formula	symmetry	case	measured	functional	remark	result
Ba3P2O8	R-3m	Sc substituting for Ba (6-fold site), 8.33% Sc	-	PBEsol	doubtful: the cells may differ in a second way, such as a distortion that only some of them made, so their differences needn't come from the stated change	largest atomic spin magnetic moment 0.667 μB
orthorhombic NbTe₃	Cmcm	two-dimensional structure, 2 layers	-	r²SCAN	-	density of states N(E) averaged over approximately EF ± 0.2 eV 0.414 states/eV per atom
triclinic Ta₄W₈PS₁₉Se₄	P1	-	-	rev-vdW-DF2	-	density of states N(E) averaged over approximately EF ± 0.4 eV 0.406 states/eV per atom
tetragonal CoSn₄	I4₁/acd	(001) face, 5.8 Å film	-	PBEsol	-	computed Eg 0.00 eV
MnFePdNi	P3m1	-	-	MACE-MPA-0 (machine-learned potential)	-	bulk modulus B 115 GPa
Cu2AsCl	P3m1	(11-20) surface, 6.6 Å film	-	PBEsol	-	work function φ 5.25 eV
trigonal NbS (niobium monosulfide)	P3m1	Pb dopant on a Nb site, 1 in 18	-	PBEsol	-	energy of substitution 4.14 eV
cubic WRu₁₂	Im-3	-	-	PBEsol	without LO-TO splitting	ω_max(Γ) 251 1/cm
rhombohedral MgLa₂MnO₆	R-3	(11-20) face, 5.5 Å film	-	HSE06	-	IP 6.87 eV
ScCo6Ge4Si2	P6/mmm	-	-	PBEsol	-	elastic constant C33 471.5 GPa; elastic constant C44 100.4 GPa; νH 0.244; vL (polycrystal) 6.765 km s⁻¹; S-wave velocity of the polycrystalline material 3.938 km s⁻¹; ΘD (elastic) 563.4 K
PdAgSn2	-	(11-20) film, about 10 Å thick	-	HSE06	-	computed Eg 0.00 eV
orthorhombic Ba₅Pt₂In	Fmmm	-	-	HSE06	-	density of states N(E) averaged over approximately EF ± 0.4 eV 0.597 states/eV per atom
tetragonal PtSe	P4₂/m	-	-	sX-LDA	-	computed direct gap Eg,dir 0.968 eV
cubic Cu₃NiTe₄	P-43m	-	-	r²SCAN	-	bulk modulus B 30 GPa
hexagonal CsVI₃	P6₃/mmc	-	ordered moment = 1.64 μB (for V, neutron diffraction)	PBEsol+U	not the ground state	largest atomic spin magnetic moment 2.717 μB
tetragonal NbPt₆Ga	P4/mmm	neutral Pt on the Ga site, 32-atom cell, from the pure elements	-	r²SCAN+SOC	-	formation energy E_f 1.68 eV
Ni7Zn3	C2/m	-	-	r²SCAN	doubtful; without LO-TO splitting	ω_max(Γ) 285 1/cm
tetragonal CaPdBN	P4/nmm	C dopant on a N site, 1 in 8	-	r²SCAN	-	computed HOMO-LUMO energy gap ΔEHL 0.000 eV
monoclinic La₅NS₄	C2/m	Zr dopant on a La site (site 2 of 3), 1 in 15	-	PET-OMat-S (machine-learned potential)	-	energy of substitution 0.92 eV
Ge11Si5	P3m1	neutral Ge vacancy (site 2 of 11), 48-atom cell, Si-rich	-	PBEsol	-	formation energy E_f 2.21 eV
orthorhombic ZnSiO₃ (zinc metasilicate)	Pnc2	(010) face, 3.6 Å film	-	HSE06	-	computed direct gap Eg,dir 4.217 eV
tetragonal In₂Al₃Sb₅	I-4m2	(100) face, 8.9 Å film	-	HSE06	-	computed direct gap Eg,dir 1.502 eV
cubic TiCu₂Al	Fm-3m	Ga dopant on a Ti site, 1 in 8	-	r²SCAN+SOC	-	energy of substitution 1.29 eV
trigonal Ba₃Sn₈Bi	P3m1	-	-	r²SCAN	-	formation energy from the elements -0.41 eV/atom